DFT results

formula	symmetry	case	lab value	functional	remark	volume [Å³ per atom]
Ga4BSbAs4	#44	-	-	DFT-r2SCAN	-	21.9
MgSn2Se3	C2/m	Immm order	-	DFT-PBEsol	-	24.7
Zr5CdPb3	#193	(0001) in-plane biaxial strain of +0.5%	-	DFT-PBEsol	-	22.1
V5Se4	I4/m	-	-	PET-MAD-S 1.6 (machine-learned potential)	-	15.9
Nb2C	#164	-	-	SevenNet-l3i5 (machine-learned potential)	-	14.3
NaYSSe	#160	-	-	DFT-PBEsol	-	23.5
PtPdNi2	#166	nonmagnetic calculation	-	DFT-PBEsol	-	12.8
PbSi9C2	#156	-	-	r²SCAN+rVV10	-	19.0
C4H8N2O4	C2/m	-	volume = 9.35 Å³/atom (diffraction)	rVV10	-	9.3
Hf3NbCN3	#38	-	-	DFT-HSE06	-	11.5
ordered Zr0.5Ti0.5Ni2Te3	#6	-	-	rev-vdW-DF2	-	23.0
UIn3	#221	-	volume = 24.35 Å³/atom (diffraction)	DFT-HSE06	not the ground state	25.2
full-Heusler HfNi2Sn	Fm-3m	-	volume = 15.19 Å³/atom (diffraction)	rSCAN	-	15.0
MgPb4Se4Te	I4mm	-	-	DFT-PBEsol	-	28.2
InAl2B2As5	P1	Cm order with 37% unlike pairs	-	DFT-PBEsol	-	19.6
CaAlCl6	#225	-	-	PET-MAD-S 1.6 (machine-learned potential)	-	32.0
Sb6MoO12	#148	-	-	DFT-HSE06	-	17.2
K4LiCuAsSb	#8	-	-	DFT-HSE06	-	31.8
SnGe2STe2	#164	-	-	DFT-PBEsol	-	24.9
Ga5N2PBi2	#160	-	-	PET-MAD-S 1.6 (machine-learned potential)	-	20.1
CoNi7Si2Ge2	#6	(010) in-plane biaxial strain of -1%	-	DFT-r2SCAN	-	11.0
Y3Pd2Al7	#166	+1% uniaxial deformation along [0001]	-	MACE-MPA-0 (machine-learned potential)	-	19.1
α-CF4	#15	(001) in-plane biaxial strain of +1%	unstrained CF4 (C2/c): volume = 13.32 Å³/atom (diffraction)	r²SCAN+rVV10	-	12.1
Ru5NiAl6	Cmmm	-	-	DFT-r2SCAN	-	13.0
Hg2MgSTe2	#119	(110) in-plane biaxial strain of +1%	-	DFT-r2SCAN	-	31.8
Mg4Hg3S6Se	#160	-	-	vdW-DF3-opt1	-	24.4
Re3Pt12Co	#123	-	-	DFT-HSE06	doubtful	15.0
Hf3AuN	#221	(110) in-plane biaxial strain of +1%	-	OFR2	-	16.7
WTeO6	#65	-	-	PET-OMat-S (machine-learned potential)	-	15.2
Sn3Si6C	#44	(001) in-plane biaxial strain of -0.5%	-	DFT-PBEsol	-	21.4
β-quartz SiO2	-	-2.4% uniaxial deformation along [0001]	unstrained SiO2 (P6222): volume = 13.23 Å³/atom (diffraction)	non-SCC DFTB (tight binding)	-	13.0
PbMgSeTe	#31	-	-	SCAN	-	30.9